DFT results

Task: estimate the DFT-PBE result for NbCu [R-3m].
Answer: average volume per atom 16 Å^3/atom

Task: estimate the PET-OMat-S (machine-learned potential) result for trigonal GeSi$_{3}$ [P3m1] (under biaxial strain of -1.2% in the (0001) plane).
Answer: lowest optical-branch frequency at the BZ center (negative for an imaginary mode) 93.11 cm-1

Task: estimate the WC result for rhombohedral LaScAl$_{2}$O$_{6}$ [R32].
Answer: heat of formation -3.3 eV/atom

Task: estimate the optB88-vdW result for rhombohedral MgY$_{4}$ScFe$_{2}$ [R$\bar{3}$m] (cell parameters taken from MgY$_{4}$ScOs$_{2}$).
Answer: calculated band gap 0.0 eV

Task: estimate the GFN1-xTB (tight binding) result for rhombohedral Al$_{3}$Ga$_{2}$PAs$_{4}$ [R3m] (remark: without LO-TO splitting).
Answer: top zone-centre optical mode 406 cm-1

Task: estimate the optB88-vdW result for Co2Cu3 [R-3m] (+1% biaxial strain in the (0001) plane).
Answer: mean density of states in a window of roughly ±0.2 eV centred on E$_{F}$ 0.933 states/eV per atom, spin polarization near E$_{F}$ -62.97 % and largest on-site spin moment 1.538 μ_B

Q: What does PBE+D3 give for trigonal Al$_{4}$Te$_{2}$SeS [P3m1] (under biaxial strain of +3% in the (0001) plane)?
A: The strain energy is 13.49 meV per atom and the half-trace of the in-plane stress tensor (compression negative) is 2.516 GPa.

Task: estimate the PET-OMat-S+D3(BJ) (machine-learned potential) result for stannite-type CZTSe.
Answer: average volume per atom 23 Å^3/atom
When Cu2ZnSnSe4 (I-42m) is measured, the volume is 22.93 Å³/atom (diffraction).

Task: estimate the DFT-PBEsol result for hexagonal Ti$_{4}$ZnPbC$_{2}$ [P$\bar{6}$m2].
Answer: average volume per atom 14 Å^3/atom

Task: estimate the DFT-PBEsol result for orthorhombic Ga$_{3}$PAsSb [Imm2] (uniaxial strain ∥ [001]: +1.2%).
Answer: d$_{max}$ from Sb to its first coordination shell 2.595 Å and mean lateral strain ε$_{lat}$ -0.362 %

Q: What does PET-MAD-S 1.6 (machine-learned potential) give for InScN2 [P3m1]?
A: The elastic constant C$_{44}$ is 53.83 GPa, the Poisson's ratio (Hill) is 0.340, the longitudinal wave speed c$_{L}$ in a polycrystal is 6.121 km/s, the aggregate shear-wave velocity V$_{S}$ is 3.013 km/s and the Debye characteristic temperature from elastic data is 408.7 K.

Q: What does MACE-MPA-0 (machine-learned potential) give for orthorhombic SnGeO$_{2}$ [Imma] (remark: doubtful: it includes the strain energy of another functional's geometry)?
A: The configurational energy (P4/nmm ordering taken as zero) is -15.28 meV per atom.

Task: estimate the PBE+U result for cubic barium metaplumbate [Pm$\bar{3}$m] (remark: doubtful).
Answer: mean density of states in a window of roughly ±0.2 eV centred on E$_{F}$ 0.157 states/eV per atom

Task: estimate the DFT-PBE result for Ba2ZrPbO6 [P4/mmm] (+0.5% biaxial strain in the (110) plane) (remark: doubtful).
Answer: orientationally averaged effective hole mass (harmonic average) 1.203 m_e

Q: What does r²SCAN+D3(BJ)-ATM give for δ-gallium selenide [P6$_{3}$mc] (under biaxial strain of +2.4% in the (0001) plane) (remark: doubtful)?
A: The ε$_{∞}$ (isotropic average) is 6.888 and the long-wavelength index of refraction (isotropic average) is 2.625.
As measured, unstrained GaSe (phase not stated) has an electronic permittivity of 7 (single crystal, optical dielectric constant) and a refractive index of 2.75 (single crystal, at 1547 nm).

Q: What does DFT-PBEsol give for full-Heusler Co$_{2}$FeGa?
A: The mean density of states in a window of roughly ±0.2 eV centred on E$_{F}$ is 0.288 states/eV per atom, the mean Fermi speed is 5.897 10⁵ m/s, the spin polarization near E$_{F}$ is 51.62 %, the G$_{H}$ is 98.71 GPa, the modulus of elasticity (Hill average) is 257.1 GPa and the elastic constant C$_{11}$ is 286.7 GPa.